Relaxed structures from a DFT study of Cu on Nb's site in Nb2O5 (C2/c)

They can include metastable forms and reference structures, such as a clean host or a free molecule. Learned potentials proposed many of the starting structures, and made any amorphous part.

A periodic cell (1 Cu, 19 Nb and 50 O atoms, charge -2, net moment 2 μB), relaxed in DD-RSH-CAM with forces of up to 0.17 eV/Å left:
70
Lattice="6.3972 -7.3394 0.0298 -7.8231 -2.4465 5.3619 -4.9713 -7.3394 -5.4214" pbc="T T T"
Nb -0.576 -13.532 -4.091
O -5.275 -6.743 -4.066
Nb -3.524 -11.096 -4.026
Cu -3.444 -6.095 -3.87
O -1.697 -15.026 -3.399
O -1.744 -10.098 -3.401
O 2.202 -11.972 -2.798
O -4.233 -9.535 -2.8
O -0.727 -12.495 -2.631
O -7.141 -10.047 -2.648
O -0.759 -7.582 -2.603
O -3.21 -11.897 -2.057
O -3.238 -6.996 -2.064
O 3.147 -9.449 -2.015
O -6.073 -12.806 -1.382
Nb -1.524 -11.065 -1.423
Nb 2.112 -10.986 -1.353
O 0.334 -10.413 -1.39
Nb -7.825 -8.528 -1.419
Nb -4.215 -8.524 -1.367
O -6.025 -7.925 -1.383
Nb -1.465 -6.076 -1.396
O 0.354 -5.485 -1.362
Nb 2.152 -6.074 -1.3
Nb -4.34 -13.63 -1.197
O -2.386 -14.351 -0.68
O -8.826 -11.919 -0.727
O -2.453 -9.454 -0.701
O 3.97 -7.014 -0.66
O -2.445 -4.568 -0.701
O -4.896 -14.946 -0.129
O -4.926 -10.015 -0.106
O 1.482 -7.595 -0.095
O -4.931 -5.133 -0.109
O -7.868 -14.433 0.045
O -7.832 -9.518 0.04
O 1.473 -2.697 -0.05
O -1.48 -11.972 0.098
O -1.487 -7.075 0.064
O -1.481 -2.188 0.074
O -10.297 -10.134 0.595
O -3.962 -12.55 0.665
O -3.959 -7.633 0.672
O 2.406 -5.216 0.656
O -3.953 -2.761 0.665
O -6.771 -11.606 1.285
Nb -8.654 -10.991 1.273
Nb -5.007 -11.033 1.341
O -0.354 -9.169 1.339
Nb -2.163 -8.601 1.302
O -6.756 -6.731 1.328
Nb -8.574 -6.153 1.283
O -0.379 -4.299 1.326
Nb -2.179 -3.693 1.306
Nb 1.461 -8.552 1.401
Nb -4.966 -6.116 1.367
O -3.146 -10.098 2.002
O -9.528 -7.658 1.963
O -3.158 -5.211 2.002
O -5.628 -9.533 2.596
O 0.781 -7.114 2.616
O -5.62 -4.651 2.634
O -2.183 -7.583 2.757
O -8.593 -5.148 2.751
O -4.67 -7.025 3.353
O -4.656 -2.135 3.365
Nb -2.894 -10.992 3.994
O -1.087 -10.384 4.023
Nb -2.874 -6.076 4.011
Nb -5.689 -3.61 4.108

A periodic cell (1 Cu, 19 Nb and 50 O atoms, charge -3, net moment 1 μB), relaxed in DD-RSH-CAM with forces of up to 0.16 eV/Å left:
70
Lattice="6.3972 -7.3394 0.0298 -7.8231 -2.4465 5.3619 -4.9713 -7.3394 -5.4214" pbc="T T T"
Nb -0.635 -13.536 -4.091
O -5.422 -6.848 -4.058
Nb -3.533 -11.096 -4.019
Cu -3.492 -6.157 -3.921
O -1.737 -15.032 -3.371
O -1.738 -10.113 -3.415
O 2.127 -11.866 -2.774
O -4.233 -9.52 -2.814
O -0.733 -12.487 -2.603
O -7.129 -10.045 -2.634
O -0.767 -7.584 -2.618
O -3.217 -11.874 -2.072
O 3.169 -9.414 -2.009
O -3.245 -6.997 -2.047
O -6.064 -12.802 -1.38
Nb -1.504 -11.068 -1.435
O 0.309 -10.35 -1.362
Nb -7.82 -8.529 -1.408
Nb -4.204 -8.514 -1.371
O -6.026 -7.926 -1.366
Nb -1.482 -6.064 -1.414
Nb 2.099 -10.946 -1.338
Nb 2.142 -6.077 -1.311
O 0.349 -5.494 -1.35
Nb -4.337 -13.64 -1.191
O -8.792 -11.955 -0.76
O -2.379 -14.347 -0.669
O -2.463 -9.442 -0.705
O 3.947 -7.012 -0.668
O -2.449 -4.556 -0.696
O -4.899 -14.963 -0.181
O -4.919 -10.019 -0.103
O 1.48 -7.607 -0.099
O -4.935 -5.114 -0.106
O 1.467 -2.719 -0.065
O -7.867 -14.45 0.049
O -7.812 -9.525 0.046
O -1.468 -11.948 0.098
O -1.484 -7.07 0.055
O -1.48 -2.185 0.079
O -10.217 -10.255 0.525
O 2.375 -5.221 0.648
O -3.952 -12.555 0.666
O -3.957 -7.63 0.667
O -3.946 -2.744 0.716
O -6.741 -11.633 1.274
Nb -8.626 -11.02 1.269
Nb -4.99 -11.034 1.345
O -0.363 -9.179 1.343
Nb -2.16 -8.599 1.278
O -6.741 -6.729 1.325
Nb -8.563 -6.138 1.303
O -0.385 -4.296 1.329
Nb -2.186 -3.688 1.315
Nb 1.451 -8.543 1.414
Nb -4.963 -6.107 1.363
O -3.144 -10.085 2
O -9.437 -7.599 2.022
O -3.139 -5.217 1.995
O -5.645 -9.534 2.582
O 0.775 -7.1 2.6
O -5.598 -4.668 2.625
O -2.173 -7.586 2.744
O -8.567 -5.099 2.757
O -4.669 -7.042 3.349
O -4.656 -2.137 3.376
Nb -2.882 -10.98 4.004
O -1.069 -10.372 4.036
Nb -2.855 -6.104 4.006
Nb -5.676 -3.623 4.117

A periodic cell (1 Cu, 19 Nb and 50 O atoms, charge -4), relaxed in DD-RSH-CAM with forces of up to 0.13 eV/Å left:
70
Lattice="6.3972 -7.3394 0.0298 -7.8231 -2.4465 5.3619 -4.9713 -7.3394 -5.4214" pbc="T T T"
Nb -0.642 -13.536 -4.1
Nb -3.542 -11.086 -4.014
O -5.508 -6.958 -4.043
Cu -3.549 -6.198 -3.987
O -1.75 -15.037 -3.357
O -1.715 -10.105 -3.435
O 2.117 -11.863 -2.776
O -4.214 -9.501 -2.823
O -0.718 -12.486 -2.592
O -7.124 -10.038 -2.627
O -0.78 -7.583 -2.612
O -3.195 -11.822 -2.109
O 3.177 -9.417 -2.02
O -3.226 -7.04 -1.86
O -6.075 -12.749 -1.403
Nb -1.478 -11.066 -1.445
O 0.325 -10.334 -1.359
Nb -7.82 -8.51 -1.412
Nb -1.516 -6.096 -1.398
Nb 2.109 -10.969 -1.336
Nb -4.212 -8.537 -1.34
O -6.037 -7.919 -1.339
Nb 2.127 -6.076 -1.307
O 0.349 -5.516 -1.337
Nb -4.352 -13.626 -1.219
O -8.782 -11.962 -0.777
O -2.391 -14.34 -0.67
O -2.448 -9.446 -0.679
O 3.943 -7.012 -0.673
O -2.447 -4.559 -0.687
O -4.96 -14.969 -0.363
O -4.914 -10.031 -0.092
O 1.492 -7.627 -0.117
O -4.929 -5.123 -0.1
O 1.468 -2.711 -0.077
O -7.806 -9.52 0.042
O -7.85 -14.452 0.053
O -1.457 -11.942 0.086
O -1.436 -7.056 0.111
O -1.48 -2.192 0.069
O -10.196 -10.281 0.496
O 2.359 -5.213 0.636
O -3.962 -12.57 0.655
O -3.957 -7.641 0.71
O -3.934 -2.741 0.733
O -6.735 -11.641 1.273
Nb -8.629 -11.006 1.259
Nb -2.154 -8.598 1.283
O -6.739 -6.731 1.322
Nb -8.579 -6.141 1.303
O -0.386 -4.278 1.326
Nb -2.198 -3.679 1.321
Nb -4.994 -11.046 1.364
O -0.36 -9.192 1.36
Nb 1.444 -8.525 1.421
Nb -4.974 -6.111 1.38
O -3.143 -10.079 2.008
O -3.13 -5.217 1.996
O -9.378 -7.572 2.069
O 0.792 -7.042 2.527
O -5.653 -9.539 2.578
O -5.592 -4.666 2.619
O -8.56 -5.07 2.743
O -2.168 -7.588 2.759
O -4.673 -7.042 3.354
O -4.662 -2.126 3.372
Nb -2.875 -10.975 4.002
O -1.069 -10.365 4.032
Nb -2.841 -6.103 4.006
Nb -5.678 -3.619 4.119

A periodic cell (1 Cu, 19 Nb and 50 O atoms), relaxed in DD-RSH-CAM with forces of up to 0.28 eV/Å left:
70
Lattice="6.3972 -7.3394 0.0298 -7.8231 -2.4465 5.3619 -4.9713 -7.3394 -5.4214" pbc="T T T"
O 1.468 -13.784 -4.499
Nb -0.635 -13.398 -4.137
Nb -3.493 -10.975 -4.09
O -5.627 -7.42 -3.89
Cu -3.297 -6.021 -3.84
O -1.775 -14.948 -3.367
O -1.693 -10.066 -3.4
O 2.287 -12.027 -2.846
O -4.152 -9.535 -2.8
O -7.127 -9.987 -2.662
O -0.666 -12.464 -2.648
O -0.74 -7.574 -2.577
O -3.172 -11.835 -2.13
O 3.16 -9.482 -2.054
O -3.186 -7.059 -1.848
Nb -7.801 -8.502 -1.464
Nb -4.102 -13.256 -1.426
Nb 2.251 -11.038 -1.361
Nb -1.346 -10.9 -1.4
O 0.444 -10.388 -1.355
O -5.976 -12.885 -1.302
Nb -4.206 -8.527 -1.33
O -6.03 -7.907 -1.323
Nb -1.41 -6.13 -1.325
Nb 2.189 -6.061 -1.328
O 0.391 -5.472 -1.346
O -8.814 -11.848 -0.758
O -2.601 -14.375 -0.677
O -2.362 -9.447 -0.676
O 3.994 -6.997 -0.684
O -2.415 -4.571 -0.698
O -4.863 -10.057 -0.123
O 1.506 -7.565 -0.107
O -4.878 -5.148 -0.124
O 1.51 -2.635 -0.12
O -7.894 -14.339 0.044
O -1.499 -11.999 -0.009
O -7.84 -9.464 0.019
O -1.464 -2.23 0.003
O -1.404 -7.049 0.174
O -4.015 -12.638 0.619
O -10.298 -9.995 0.612
O -3.919 -2.748 0.632
O -3.931 -7.658 0.713
O 2.475 -5.196 0.694
Nb -8.659 -10.908 1.25
O -6.78 -11.554 1.268
Nb -5.011 -11.048 1.345
O -6.748 -6.717 1.283
Nb -8.564 -6.153 1.253
O -0.325 -4.251 1.343
Nb -2.137 -3.66 1.291
O -0.317 -9.155 1.367
Nb -2.126 -8.589 1.364
Nb 1.508 -8.543 1.369
Nb -4.942 -6.135 1.351
O -3.133 -10.107 2.002
O -9.501 -7.681 1.981
O -3.106 -5.184 2.004
O -5.612 -9.522 2.575
O 0.743 -7.048 2.643
O -5.602 -4.61 2.57
O -8.589 -5.125 2.686
O -2.164 -7.578 2.82
O -4.652 -2.089 3.334
O -4.646 -6.981 3.351
Nb -2.857 -10.962 3.964
O -1.068 -10.363 3.992
Nb -2.839 -6.017 3.986
Nb -5.651 -3.575 4.018

A periodic cell (1 Cu, 19 Nb and 50 O atoms), relaxed in DD-RSH-CAM with forces of up to 0.23 eV/Å left:
70
Lattice="6.3972 -7.3394 0.0298 -7.8231 -2.4465 5.3619 -4.9713 -7.3394 -5.4214" pbc="T T T"
O 1.266 -13.808 -4.376
Nb -0.812 -13.375 -4.149
Nb -3.537 -10.94 -4.067
O -5.68 -7.471 -3.83
Cu -3.217 -6.108 -3.833
O -1.836 -14.937 -3.353
O -1.694 -10.09 -3.404
O 2.27 -11.973 -2.835
O -4.147 -9.511 -2.806
O -7.123 -9.966 -2.663
O -0.687 -12.477 -2.649
O -0.748 -7.575 -2.603
O -3.181 -11.837 -2.134
O 3.189 -9.455 -2.069
O -3.187 -7.044 -1.873
Nb -4.091 -13.261 -1.419
Nb 2.247 -11.027 -1.378
Nb -1.341 -10.888 -1.403
O 0.433 -10.36 -1.362
Nb -7.809 -8.509 -1.445
O -6.018 -7.896 -1.352
Nb 2.188 -6.081 -1.368
O -5.961 -12.896 -1.273
Nb -4.201 -8.519 -1.303
Nb -1.401 -6.108 -1.341
O 0.405 -5.473 -1.338
O -8.793 -11.87 -0.779
O -2.592 -14.383 -0.67
O -2.363 -9.433 -0.686
O 3.986 -6.997 -0.693
O -2.4 -4.551 -0.693
O -4.851 -10.052 -0.128
O 1.5 -7.567 -0.115
O -4.865 -5.134 -0.132
O 1.493 -2.67 -0.133
O -7.919 -14.342 0.046
O -1.483 -11.99 -0.023
O -7.809 -9.472 0.025
O -1.458 -2.188 0.023
O -1.398 -7.038 0.155
O -3.99 -12.635 0.625
O -10.243 -10.111 0.55
O -3.92 -7.651 0.691
O 2.457 -5.206 0.707
O -3.916 -2.728 0.67
O -6.753 -11.597 1.242
Nb -8.636 -10.946 1.243
Nb -4.999 -11.068 1.336
Nb -2.127 -8.581 1.349
O -6.716 -6.716 1.268
Nb -8.536 -6.141 1.271
Nb -4.935 -6.114 1.346
O -0.342 -4.238 1.35
Nb -2.161 -3.646 1.291
O -0.329 -9.172 1.361
Nb 1.485 -8.544 1.364
O -3.123 -10.088 1.996
O -9.4 -7.623 2.002
O -3.093 -5.181 2.007
O -5.631 -9.531 2.537
O -5.592 -4.618 2.566
O 0.715 -7.064 2.665
O -8.533 -5.083 2.698
O -2.155 -7.579 2.814
O -4.645 -7.003 3.338
O -4.647 -2.094 3.342
Nb -2.841 -10.966 3.945
O -1.051 -10.339 4.035
Nb -2.819 -6.036 3.986
Nb -5.632 -3.582 4.026

A periodic cell (1 Cu, 19 Nb and 50 O atoms, charge +1, net moment 3 μB), relaxed in DD-RSH-CAM with forces of up to 0.39 eV/Å left:
70
Lattice="6.3972 -7.3394 0.0298 -7.8231 -2.4465 5.3619 -4.9713 -7.3394 -5.4214" pbc="T T T"
O 1.248 -14.032 -4.509
Nb -1.15 -13.308 -4.134
Nb -3.677 -10.789 -3.982
Cu -3.079 -6.21 -3.674
O -1.735 -14.968 -3.38
O -1.726 -10.082 -3.372
O -4.241 -9.381 -2.85
O 2.289 -12.088 -2.821
O -0.751 -12.483 -2.628
O -7.147 -9.999 -2.612
O -0.75 -7.587 -2.565
O -3.261 -11.808 -2.114
O 3.174 -9.496 -2.066
O -3.176 -7.047 -1.813
Nb -4.095 -13.282 -1.412
Nb 2.24 -11.085 -1.396
Nb -1.348 -10.894 -1.396
O 0.44 -10.393 -1.371
Nb -7.811 -8.538 -1.416
O -6.017 -7.865 -1.375
Nb 2.175 -6.134 -1.418
Nb -1.365 -6.108 -1.266
O 0.414 -5.484 -1.304
O -5.974 -12.998 -1.236
Nb -4.238 -8.475 -1.228
O -2.593 -14.4 -0.665
O -8.801 -11.914 -0.746
O -2.386 -9.444 -0.677
O 3.947 -6.989 -0.665
O -2.401 -4.562 -0.666
O -4.875 -10.074 -0.146
O 1.51 -7.583 -0.088
O -4.864 -5.157 -0.117
O 1.459 -2.65 -0.12
O -1.49 -11.998 -0.018
O -5.967 -15.823 0.075
O -7.965 -14.422 0.09
O -7.795 -9.482 0.055
O -1.473 -2.16 0.07
O -1.39 -7.057 0.213
O -3.994 -12.658 0.626
O -10.226 -10.122 0.592
O -3.93 -7.681 0.701
O 2.287 -5.161 0.75
O -3.934 -2.759 0.686
O -6.756 -11.641 1.25
Nb -4.995 -11.106 1.314
Nb -8.616 -10.98 1.293
O -6.708 -6.729 1.285
Nb -8.527 -6.138 1.282
Nb -2.225 -3.661 1.327
O -0.341 -9.22 1.35
Nb -2.158 -8.611 1.365
Nb 1.428 -8.591 1.372
Nb -4.947 -6.109 1.377
O -0.403 -4.241 1.373
O -3.172 -10.103 1.998
O -3.108 -5.211 2.048
O -9.327 -7.615 2.062
O -5.678 -9.563 2.495
O 0.773 -7.082 2.643
O -5.587 -4.628 2.576
O -8.551 -5.082 2.71
O -2.176 -7.626 2.84
O -4.657 -7.037 3.355
O -4.656 -2.096 3.356
Nb -2.877 -11.003 3.968
O -1.061 -10.409 3.988
Nb -2.847 -6.084 4.033
Nb -5.636 -3.608 4.047

A periodic cell (1 Cu, 19 Nb and 50 O atoms, charge +3, net moment 3 μB), relaxed in DD-RSH-CAM with forces of up to 0.62 eV/Å left:
70
Lattice="6.3972 -7.3394 0.0298 -7.8231 -2.4465 5.3619 -4.9713 -7.3394 -5.4214" pbc="T T T"
O 1.132 -13.74 -4.471
Nb -1.098 -13.483 -4.047
Nb -3.599 -10.831 -3.994
Cu -3.263 -6.144 -3.674
O -1.69 -10.103 -3.372
O -1.75 -15.048 -3.288
O -4.206 -9.433 -2.86
O 2.258 -12.009 -2.794
O -0.737 -12.523 -2.626
O -7.148 -10.041 -2.597
O -0.731 -7.616 -2.548
O -3.236 -11.857 -2.135
O 3.222 -9.474 -1.999
O -3.205 -7.066 -1.821
Nb -4.099 -13.305 -1.423
Nb -1.35 -10.935 -1.362
Nb -7.837 -8.587 -1.37
Nb 2.202 -6.101 -1.388
O -6.005 -12.953 -1.306
Nb 2.229 -11.046 -1.348
O 0.417 -10.383 -1.324
Nb -4.214 -8.51 -1.258
O -6.055 -7.966 -1.328
Nb -1.364 -6.096 -1.295
O 0.42 -5.487 -1.3
O -2.605 -14.438 -0.675
O -8.757 -11.973 -0.733
O -2.423 -9.482 -0.677
O 3.987 -6.972 -0.66
O -2.385 -4.551 -0.656
O -4.896 -10.123 -0.133
O -4.881 -5.185 -0.138
O 1.518 -2.572 -0.092
O -1.499 -12.037 0.005
O 1.554 -7.554 -0.034
O -6.556 -15.194 0.102
O -7.676 -14.504 0.086
O -7.971 -9.576 0.111
O -1.408 -2.091 0.124
O -1.408 -7.082 0.181
O -3.993 -12.686 0.623
O -10.303 -10.06 0.601
O -3.946 -7.714 0.691
O 2.477 -5.141 0.707
O -3.915 -2.758 0.683
Nb -2.113 -3.524 1.236
Nb -4.89 -11.084 1.345
O -0.353 -9.262 1.324
Nb -2.141 -8.588 1.325
O -6.757 -6.807 1.251
Nb -8.576 -6.174 1.31
Nb -5.019 -6.189 1.306
O -0.335 -4.248 1.333
O -6.692 -11.705 1.38
Nb -8.436 -11.077 1.371
Nb 1.397 -8.62 1.373
O -3.17 -10.131 2.006
O -3.064 -5.2 1.989
O -9.407 -7.659 2.064
O -5.644 -9.546 2.537
O -5.608 -4.68 2.514
O 0.766 -7.108 2.642
O -8.541 -5.11 2.73
O -2.155 -7.644 2.819
O -4.601 -7.005 3.342
O -4.67 -2.154 3.358
Nb -2.834 -5.897 3.703
Nb -2.865 -10.957 3.95
O -1.06 -10.35 3.967
Nb -5.689 -3.658 3.954

A periodic cell (20 Nb and 50 O atoms), relaxed in DD-RSH-CAM with forces of up to 0.17 eV/Å left:
70
Lattice="6.3972 -7.3394 0.0298 -7.8231 -2.4465 5.3619 -4.9713 -7.3394 -5.4214" pbc="T T T"
O 1.047 -14.064 -4.074
Nb -0.763 -13.462 -4.078
Nb -3.555 -6.136 -4.054
Nb -3.546 -11.022 -4.045
O -1.75 -14.991 -3.396
O -1.735 -10.094 -3.395
O 2.176 -11.979 -2.786
O -4.213 -9.538 -2.808
O -7.165 -10.026 -2.652
O -0.764 -12.474 -2.611
O -0.774 -7.568 -2.623
O -3.262 -7.012 -2.052
O -3.241 -11.908 -2.035
O 3.149 -9.459 -2.006
Nb -4.237 -13.423 -1.354
O -6.047 -12.815 -1.377
Nb -1.453 -10.97 -1.373
Nb -7.849 -8.521 -1.417
Nb -4.241 -8.516 -1.356
O -6.044 -7.93 -1.389
Nb -1.445 -6.078 -1.391
Nb 2.158 -10.972 -1.324
O 0.352 -10.378 -1.348
Nb 2.158 -6.078 -1.329
O 0.351 -5.477 -1.342
O -2.45 -14.342 -0.704
O -8.846 -11.892 -0.725
O -2.454 -9.451 -0.7
O 3.939 -7.007 -0.675
O -2.454 -4.563 -0.704
O -4.925 -14.917 -0.12
O -4.936 -10.034 -0.124
O 1.464 -7.587 -0.094
O -4.926 -5.136 -0.114
O 1.47 -2.697 -0.088
O -7.885 -9.515 0.045
O -7.886 -14.408 0.054
O -1.484 -11.962 0.086
O -1.493 -7.076 0.069
O -1.484 -2.178 0.079
O -10.369 -10.1 0.623
O -3.959 -12.543 0.659
O -3.969 -7.653 0.651
O 2.443 -5.214 0.696
O -3.96 -2.763 0.657
O -6.769 -11.619 1.313
Nb -8.573 -11.031 1.282
Nb -4.962 -11.018 1.339
O -0.37 -9.172 1.342
Nb -2.175 -8.578 1.313
O -6.769 -6.731 1.306
Nb -8.581 -6.133 1.291
Nb -4.975 -6.135 1.348
O -0.369 -4.285 1.337
Nb -2.18 -3.695 1.318
Nb 1.438 -8.578 1.366
O -3.171 -10.089 1.993
O -9.562 -7.644 1.972
O -3.166 -5.202 2.009
O -5.653 -9.528 2.575
O 0.749 -7.08 2.606
O -5.648 -4.638 2.584
O -8.592 -5.13 2.747
O -2.2 -7.57 2.77
O -4.681 -7.015 3.348
O -4.674 -2.117 3.352
Nb -2.883 -10.974 4.015
O -1.076 -10.377 4.042
Nb -2.869 -6.072 4.011
Nb -5.67 -3.624 4.037

A periodic cell (1 Cu, 19 Nb and 50 O atoms, charge +4, net moment 4 μB), relaxed in HSE06 with forces of up to 0.65 eV/Å left:
70
Lattice="6.3972 -7.3394 0.0298 -7.8231 -2.4465 5.3619 -4.9713 -7.3394 -5.4214" pbc="T T T"
O 1.149 -13.787 -4.461
Nb -1.058 -13.491 -4.023
Nb -3.62 -10.867 -4.006
Cu -3.338 -6.244 -3.692
O -1.681 -10.112 -3.36
O -1.744 -15.066 -3.297
O -4.208 -9.432 -2.872
O 2.314 -12.039 -2.815
O -0.712 -12.52 -2.591
O -7.135 -10.066 -2.56
O -0.733 -7.567 -2.564
O -3.231 -11.853 -2.118
O 3.215 -9.476 -1.989
O -3.189 -7.058 -1.802
Nb -4.125 -13.303 -1.427
Nb 2.253 -11.064 -1.353
Nb -1.322 -10.842 -1.438
O 0.433 -10.321 -1.351
Nb -7.842 -8.567 -1.372
O -6.062 -7.918 -1.358
Nb 2.182 -6.09 -1.377
O -6.025 -12.912 -1.307
Nb -4.235 -8.508 -1.27
O 0.407 -5.452 -1.303
Nb -1.366 -6.132 -1.233
O -2.586 -14.406 -0.679
O -8.764 -11.944 -0.705
O -2.397 -9.466 -0.699
O 3.989 -6.969 -0.655
O -2.381 -4.556 -0.674
O -4.904 -10.114 -0.151
O -4.907 -5.197 -0.157
O 1.529 -7.566 -0.055
O 1.501 -2.591 -0.105
O -1.44 -11.964 0.046
O -6.524 -15.204 0.081
O -7.619 -14.505 0.109
O -7.971 -9.535 0.143
O -1.384 -2.091 0.155
O -1.375 -7.083 0.256
O -3.993 -12.684 0.629
O -10.348 -10.082 0.618
O -3.937 -7.726 0.707
O 2.497 -5.148 0.714
O -3.912 -2.781 0.679
Nb -8.46 -5.98 1.175
Nb -8.438 -11.058 1.345
Nb -4.91 -11.081 1.342
O -0.356 -9.313 1.326
O -6.769 -6.874 1.251
Nb -5.016 -6.203 1.305
O -0.342 -4.308 1.338
Nb -2.115 -3.524 1.257
O -6.708 -11.734 1.372
Nb -2.143 -8.61 1.372
Nb 1.383 -8.631 1.367
O -3.171 -10.16 1.999
O -9.482 -7.696 2.021
O -3.082 -5.216 1.964
O -5.653 -9.544 2.533
O -5.626 -4.685 2.501
O 0.752 -7.115 2.632
O -8.557 -5.161 2.74
O -2.148 -7.66 2.865
O -4.6 -6.994 3.357
O -4.669 -2.147 3.369
Nb -2.856 -5.878 3.704
O -1.08 -10.34 3.935
Nb -2.89 -10.948 3.981
Nb -5.712 -3.649 3.952

A periodic cell (1 Cu, 19 Nb and 50 O atoms, charge +4, net moment 2 μB), relaxed in DD-RSH-CAM with forces of up to 0.39 eV/Å left:
70
Lattice="6.3972 -7.3394 0.0298 -7.8231 -2.4465 5.3619 -4.9713 -7.3394 -5.4214" pbc="T T T"
O 1.127 -13.743 -4.449
Nb -1.096 -13.486 -4.034
Nb -3.61 -10.851 -3.999
Cu -3.352 -6.24 -3.66
O -1.675 -10.102 -3.356
O -1.751 -15.053 -3.285
O -4.19 -9.432 -2.857
O 2.306 -12.025 -2.78
O -0.736 -12.519 -2.613
O -7.157 -10.053 -2.581
O -0.757 -7.557 -2.601
O -3.231 -11.854 -2.129
O 3.223 -9.483 -1.993
O -3.195 -7.07 -1.793
Nb -4.117 -13.3 -1.435
Nb -1.327 -10.849 -1.447
O 0.423 -10.349 -1.361
Nb -7.845 -8.576 -1.381
Nb 2.184 -6.101 -1.376
O -6.021 -12.951 -1.312
Nb 2.252 -11.052 -1.338
Nb -4.232 -8.521 -1.257
O -6.062 -7.959 -1.343
O 0.407 -5.502 -1.305
Nb -1.377 -6.139 -1.235
O -2.589 -14.404 -0.679
O -8.76 -11.96 -0.716
O -2.394 -9.477 -0.699
O -2.377 -4.564 -0.661
O 3.991 -6.984 -0.646
O -4.884 -10.107 -0.13
O -4.884 -5.186 -0.14
O 1.514 -2.582 -0.088
O -1.445 -11.965 0.03
O 1.552 -7.56 -0.033
O -6.554 -15.189 0.11
O -7.671 -14.506 0.094
O -7.987 -9.545 0.12
O -1.405 -2.109 0.134
O -1.387 -7.095 0.234
O -3.986 -12.668 0.615
O -10.346 -10.096 0.597
O -3.934 -7.723 0.701
O 2.481 -5.144 0.706
O -3.915 -2.768 0.682
O -6.754 -6.831 1.243
Nb -8.453 -5.968 1.163
Nb -2.116 -3.525 1.249
Nb -8.43 -11.056 1.332
O -0.351 -9.278 1.332
Nb -4.999 -6.197 1.306
O -0.339 -4.262 1.346
O -6.697 -11.699 1.37
Nb -4.897 -11.079 1.35
Nb -2.143 -8.613 1.364
Nb 1.394 -8.627 1.375
O -3.163 -10.153 2.01
O -9.463 -7.677 2.028
O -3.07 -5.215 1.985
O -5.633 -9.555 2.548
O -5.609 -4.697 2.51
O 0.765 -7.108 2.637
O -8.563 -5.145 2.712
O -2.155 -7.663 2.844
O -4.598 -7.01 3.354
O -4.679 -2.154 3.366
Nb -2.85 -5.899 3.707
Nb -5.698 -3.665 3.947
Nb -2.885 -10.952 3.976
O -1.075 -10.379 3.951
